Computed values

DFT-r2SCAN predicts that the lithium rhodium hydride Li4RhH4 in I4/m, tetragonal has a cell volume per atom of 8.8 Å3/atom. When it is measured, the volume is 9.18 Å³/atom (diffraction).